DFT results

We ran BEEF-vdW on a 2D form of tetragonal BiI2O2Y (P4mm, tetragonal) (2 monolayers) and found that its calculated band gap is 1.72 eV.
We ran HSE06 on the (100) surface of CoGa2 (I4/mmm) (5.9 Å film) and found that its calculated band gap is 0.00 eV.
When monoclinic Cr3HfN2Zn2 (Cm, monoclinic) is calculated with HSE06, the calculated band gap is 0.00 eV.
We ran r2SCAN+rVV10 on a sheet of Ni2BiS (Pmma) (2 layers) and found that its calculated band gap is 0.00 eV.
Measurements on bulk O4TiZr (alloy, Pbcn) find a band gap of 3.65 eV (diffuse reflectance at room temperature). When the (1 0 0) tetragonal O4TiZr surface (P-421m, tetragonal) (film 9.4 angstroms in thickness) is calculated with HSE12, the calculated band gap is 5.12 eV.
When the (100) surface of Ta3Mo (Pmma) (11.5 Å film) is calculated with HSE06, the calculated band gap is 0.00 eV.
We ran HSE12 on the (1 0 0) tetragonal GeLaRu2Si surface (I4mm, tetragonal) (film 6.3 angstroms in thickness) and found that its calculated band gap is 0.00 eV.
We ran HSE12s on SnN2 (Pa-3) and found that its calculated band gap is 2.59 eV.
In the lab, Ba3Lu4O9 (R3) shows a band gap of 5.64 eV (powder, diffuse reflectance). We ran HSE06 on rhombohedral Ba3Lu4O9 (R3, rhombohedral) and found that its calculated band gap is 5.07 eV.
We ran PBEsol+DMFT on CoNiAs (P-62m) and found that its calculated band gap is 0.00 eV.
We ran HSE06 on the (11-20) trigonal Cd2CsNaSb2 surface (P-3m1, trigonal) (film 12.1 angstroms in thickness) and found that its calculated band gap is 1.01 eV.
When the (101) surface of Zr3PdZn2 (P4/mmm) (12.5 Å film) is calculated with HSE06, the calculated band gap is 0.00 eV.